At the BEEF-vdW level, Fe₂MnNi₅ (I4/mmm) shows a calculated band gap of 0.0 eV.
At the r2SCAN level, V4CdO10 (Amm2) (-0.75% uniaxial strain along [001]) shows a unit cell dimension a of 11.32 angstrom, a unit-cell edge length b of 3.607 angstrom, a c of 10.75 angstrom, a mass per unit volume of 3.603 g/cc, a mean nearest-neighbour distance of 1.757 angstrom and a minimum first-shell distance around Cd of 2.195 angstrom.
According to r2SCAN, Bi₂O₉Si₃ (P6₃/m) (2 GPa) has a direction-averaged hole mass m_h (harmonic mean) of 1.700 mₑ.
As measured, unstrained LiTaO3 (R3c) has a smallest direct gap of 4.9 eV (298 K). According to PBEsol, ferroelectric LiTaO3 (R3c) (+3.38% shear strain between [0001] and [11-20]) has a calculated minimum direct band gap of 3.719 eV.
As measured, unstrained AlNaSi (P4/nmm) has a volume of 21.03 Å³/atom (diffraction). According to PBEsol+D3(BJ), AlNaSi (P4/nmm) (-2% (001) biaxial strain) has an atomic volume of 19 Å^3/atom.
At the SevenNet-l3i5 (machine-learned potential) level, LiO₂Sc (R3̄m) shows a wavenumber of the lowest-lying optical phonon at the Brillouin zone centre (negative if imaginary) of -138.4 1/cm.
Measurements on unstrained O3Y2 (Ia-3) find a band gap of 5.6 eV (approximate). At the GLLB-SC level, A-type O₃Y₂ (P3̄m1) (uniaxial strain ε = -1% along [112̄0]) shows a calculated minimum direct band gap of 7.746 eV.
According to r2SCAN, ZrTi3O8 (Pm) has a minimum first-shell distance around Ti of 1.875 angstrom and a d_max from Ti to its first coordination shell of 2.059 angstrom.